Simulation summary

CoCuAl2 (P4/mmm) by MACE-MPA-0 (machine-learned potential) => compression modulus 157 GPa
cobalt platinum silicide (Co3PtSi4) (R3) by GFN1-xTB (tight binding) => frequency of the lowest Γ-point optical mode (negative values denote imaginary frequencies) 92.84 cm^-1
GeGa2Te4 (I-4m2) by GGA-PBE => N(E) within ~0.2 eV of EF 0.611 states/eV per atom
tetragonal BaTiO3 by GGA-PBEsol (remark: without LO-TO splitting) => top zone-centre optical mode 514 cm^-1; vs measured: highest zone-centre phonon = 519 cm⁻¹ (polycrystal, Raman)
WC-type NbN, external pressure of 9 GPa by GGA-PBEsol => volume 10.3 Å^3/atom; vs measured: NbN (P-6m2) at ambient pressure: volume = 10.44 Å³/atom (diffraction)
SbScSe2Te (R3m) by PET-OMAD-S+D3(BJ) (machine-learned potential) => frequency of the lowest Γ-point optical mode (negative values denote imaginary frequencies) 55.03 cm^-1
chromium bromide (Cr2Br5) (C2/c) by r²SCAN (remark: doubtful) => me* 1.96 mₑ
γ-CuTi-type TiAg, +0.75% [100] uniaxial strain by GGA-PBEsol => cell parameter along the c axis 7.994 Å, ρ 7.777 g cm⁻³, mean nearest-neighbour distance 2.820 Å, d_min(Ti–first shell) 2.766 Å, distance from titanium to the furthest atom in its first coordination sphere 2.895 Å, mean transverse strain ε_trans -0.220 %; vs measured: unstrained TiAg (γCuTi type (B11), P4/nmm): c = 8.12 Å
AlB3N4 (Pmm2) by PBE+D3(BJ) => calculated lowest direct bandgap 3.027 eV
titanium tungsten arsenide (TiWAs2) (Imm2), -1% isotropic strain within the (010) plane by optB88-vdW => frequency of the lowest Γ-point optical mode (negative values denote imaginary frequencies) 132.5 cm^-1
ordered Ga0.5Al0.5N (Pm) by HSE06@PBE => calculated lowest direct bandgap 3.645 eV
Cd-Au compound Cd2Au (I4/mcm) by PBE+D3(BJ) => volume 20.7 Å^3/atom